Within LDA, In4SeS3 [P1] (-0.75% biaxial strain in the (001) plane) is found to have a calculated direct band gap of 1.438 eV. Within PBEsol, Sn2CuPd5 [Pmm2] is found to have an enthalpy of formation of -0.5 eV/atom. Within PBE, rock-salt silver(I) fluoride is found to have an atomic volume of 16 A^3/atom. Experimentally, it has a volume of 14.89 Å³/atom (diffraction). Al4NPAs2 [Cm] was studied in PBE, where its density equals 3.322 g/cc, its mean nearest-neighbour (NN) spacing equals 2.175 Å, its unit-cell parameter a equals 12.48 Å, its lattice parameter b equals 3.780 Å, its c-axis length equals 6.535 Å and its β (conventional cell) equals 100.9 degrees. SnSi3C2Ge2 [Pm] was studied in rSCAN, where its density of states within about 0.2 eV of the Fermi energy equals 0.034 states/eV per atom. AlGa2Sb3 [Imm2] was studied in PBE, where its atomic volume equals 30 A^3/atom. Within HSE06@PBE, Ga2S2Te [I41md] (+2.4% (001) biaxial strain, out-of-plane dimension fixed) is found to have a calculated direct band gap of 3.053 eV. Within PBE, In6P5As [C222] is found to have a maximum first-shell In–neighbour separation r_max of 2.650 Å. A sheet of tungsten ditelluride (+0.8% in-plane uniaxial strain perpendicular to the shortest lattice vector) was studied in PBE (remark: without LO-TO splitting), where its ω_max(Γ) equals 236 cm-1. Ge3C5 [P-43m] was studied in r²SCAN, where its CBM effective mass equals 0.32 m_0. WTaC2 [P4/mmm] (+3.6% (100) biaxial strain, out-of-plane dimension fixed) was studied in PBE (remark: doubtful), where its strain energy per atom equals 61.91 meV per atom. A sheet of WSeTe was studied in HSE06, where its calculated bandgap energy equals 1.9 eV. zinc-blende AlP [F-43m] (-0.8% biaxial strain in the (111) plane) was studied in PBEsol, where its CBM effective mass equals 0.32 m_0. Within PBE, WSnO5 [Pm] is found to have a CBM effective mass of 0.43 m_0. Ga2AlScN4 [Pm] was studied in PBEsol, where its density equals 4.696 g/cc, its mean nearest-neighbour (NN) spacing equals 1.929 Å, its unit-cell parameter a equals 5.173 Å, its lattice parameter b equals 3.240 Å, its c-axis length equals 5.642 Å and its β (conventional cell) equals 90.11 degrees. ZrSiCSn [P3m1] was studied in MACE-MPA-0 (machine-learned potential) (remark: without LO-TO splitting), where its ω_max(Γ) equals 692 cm-1. Within PBEsol, Ti2ZrTaSi4 [Pm] is found to have an atomic volume of 15 A^3/atom. Within LDA, Sn2Ag3Ni3 [Pmm2] is found to have a density of states within about 0.2 eV of the Fermi energy of 0.626 states/eV per atom. Within PBEsol, barium zirconate [I4/mcm] (-1.5% [001] uniaxial strain, lateral dimensions fixed) is found to have a min. optical phonon freq. at Γ (imag. as negative) of -58.50 cm-1. Within WC, AlScIn2N4 [Cm] (+1% axial strain in the [100] direction) is found to have a calculated direct band gap of 1.408 eV. alpha-Sn [Fd-3m] (at 1.5 GPa) was studied in GFN1-xTB (tight binding), where its atomic volume equals 34 A^3/atom. In the lab, Sn (Fd-3m) at ambient pressure shows a volume of 34.19 Å³/atom (diffraction). iridium diphosphide [P21/c] was studied in PBEsol, where its calculated direct band gap equals 1.563 eV. Fe2SiSn2 [Cmce] was studied in PBE, where its enthalpy of formation equals 0.1 eV/atom. Ge2STe [Cm] was studied in PBE0@PBE, where its calculated direct band gap equals 1.185 eV.